First-principles data

When BiF3 (space group P63/mmc) is calculated with B3LYP, the theoretical energy gap is 7.17 eV. We ran DFT (PBEsol) on ZrTa6C7 (space group R-3m, rhombohedral) (-2% uniaxial strain parallel to [0001]) and found that its theoretical energy gap is 0.00 eV. When CdO (space group Fm-3m) is calculated with HSE03, the theoretical energy gap is 0.70 eV. Measurements on it find a band gap of 0.8 eV (rock-salt, 298 K, indirect). When Ti2HgC2 (space group P4mm, tetragonal) (+1.5% uniaxial strain parallel to [110]) is calculated with DFT (PBE), the theoretical energy gap is 0.00 eV. We ran DFT (PBE) on NbWCN (space group P3m1, trigonal) (under biaxial strain of +0.75% in the (0001) plane) and found that its theoretical energy gap is 0.00 eV. When CdZnSSe (space group P3m1, trigonal) is calculated with DFT (LDA), the theoretical energy gap is 0.98 eV. When Cd0.5Zn0.5S0.5Se0.5 (wurtzite, P63mc) is measured, the band gap is 2.43 eV (film, 300 K, optical transmission). When tetragonal yttrium oxychloride (under biaxial strain of +1.5% in the (001) plane) is calculated with HSE06@PBE, the theoretical energy gap is 6.60 eV. When a freestanding sheet of CdTeMoO6 (biaxial strain ε_∥ = +1.5%) is calculated with HSE06@PBE, the theoretical energy gap is 4.70 eV. We ran hybrid DFT (HSE06) on zinc-blende SiGe (space group F-43m, cubic) and found that its theoretical energy gap is 1.13 eV. In experiments on Si0.5Ge0.5 (alloy, amorphous), the optical gap is 1.45 eV (film, hydrogenated a-Si,Ge:H, about 50 at.% Ge, glow discharge, Tauc plot). We ran GW (G₀W₀@PBEsol) on LaZnNO (space group P4/nmm, tetragonal) and found that its theoretical energy gap is 2.26 eV. We ran r²SCANh on LuSc3Ga2Al2O12 (space group R3, rhombohedral) (+2.4% [0001] uniaxial strain, lateral dimensions fixed) and found that its theoretical energy gap is 5.62 eV. We ran DFT (r2SCAN) on Ta4NbCr3C4 (space group Pm) (+1.8% shear strain between [001] and [010]) and found that its theoretical energy gap is 0.00 eV. We ran DFT (PBEsol) on SnSi4C5 (space group R3m) and found that its theoretical energy gap is 0.95 eV. When GeSi4C5 (space group I-4m2, tetragonal) is calculated with GFN1-xTB (tight binding), the theoretical energy gap is 2.03 eV. We ran WC on GaAlB2N4 (space group Cm, monoclinic) (+3% uniaxial strain parallel to [001]) and found that its theoretical energy gap is 3.56 eV. When PdFeTe2Se2 (space group P2/m, monoclinic) is calculated with DFT (r2SCAN), the theoretical energy gap is 0.00 eV. When CuAsH4 (space group Cmmm, orthorhombic) is calculated with rev-vdW-DF2, the theoretical energy gap is 0.00 eV. We ran r²SCAN+rVV10 on Mn3Sn (space group P6_3/mmc, hexagonal) and found that its theoretical energy gap is 0.00 eV. When Sr4As2O (space group I4/mmm) is calculated with HSE06@PBE, the theoretical energy gap is 1.96 eV. We ran DFT (PBEsol) on Be3ZnO4 (space group Amm2) and found that its theoretical energy gap is 3.48 eV. When a freestanding sheet of WMoSe4 is calculated with PBE0@PBE, the theoretical energy gap is 2.77 eV. When Pb3SeTe2 (space group P-3m1) (at 3 GPa) is calculated with HSE06@PBE, the theoretical energy gap is 0.80 eV. We ran LDA+SOC on Pt2Si (space group P63/mmc) (at 10 GPa) and found that its theoretical energy gap is 0.00 eV. When InGaAs2 (space group Pmn2_1, orthorhombic) is calculated with PBEsol0, the theoretical energy gap is 1.21 eV. Experiment gives Ga0.5In0.5As (alloy, F-43m) a band gap of 0.81 eV.